Simulation summary

- ScAg4 in I4/m: DFT (LDA) density of states N(E) averaged over approximately EF ± 0.2 eV 0.330 states/eV per atom
- antifluorite Na2Se in Fm-3m, +1.5% [001] uniaxial strain: HSE06+D3(BJ) calculated energy gap 2.99 eV
- Cd1 Te1, +3% uniaxial deformation along [001], cell otherwise fixed: DFT (r2SCAN) calculated smallest direct gap 1.018 eV [measured: unstrained Cd1 Te1 (F-43m): band gap = 1.56 eV (bulk)]
- Pd, +2.4% [001] uniaxial strain: PET-OMat-S (machine-learned potential) total energy per atom referenced to zero strain 1.212 meV atom⁻¹, uniaxial tensile stress (negative in compression) 1.064 GPa
- N2 Si1 Zn1 in P3m1, at 1.5 GPa: PET-OMAD-S+D3(BJ) (machine-learned potential) volume 10.2 A^3/atom
- LiAgCl2 in P4/mmm: r²SCAN+D3(BJ) conduction-band effective mass 0.32 m0
- F1 Li1, (111) in-plane biaxial strain of +1%: DFT-PBEsol lattice parameter a 4.024 Å, ρ 2.644 g/cm^3, mean NN distance 2.012 Å, shortest bond length from F to its first coordination sphere 2.012 Å, largest F–ligand distance in the first coordination shell 2.012 Å, strain perpendicular to the (111) plane -0.425 % [measured: unstrained F1 Li1 (Fm-3m): density = 2.64 g/cm³ (single crystal, 295.4 K); unstrained F1 Li1 (cubic, Fm-3m): a = 4.026 Å (298 K, asymmetric X-ray film method)]
- Al4AsP3 in P-43m: DFT-PBEsol volume 21.0 A^3/atom
- Ag2 Ge1 Zn1 in F-43m, lattice fixed to that of Li2ZnGe: BLYP calculated energy gap 0.00 eV
- Ge2 Ir1 W1 in Fm-3m: PET-MAD-S 1.6 (machine-learned potential) B0 221 GPa
- zinc-blende BP in F-43m, under biaxial strain of +3% in the (001) plane, other dimensions fixed: GW (G₀W₀@PBE) calculated energy gap 1.58 eV [measured: unstrained BP (F-43m): band gap = 2.0 eV (300 K)]
- Al6 Ta1 V1 in Cmmm: DFT-PBE longitudinal acoustic velocity (polycrystalline average) 7.008 km/s, polycrystalline transverse sound velocity 4.352 km/s, elastic-constant Debye temperature TD 573.4 K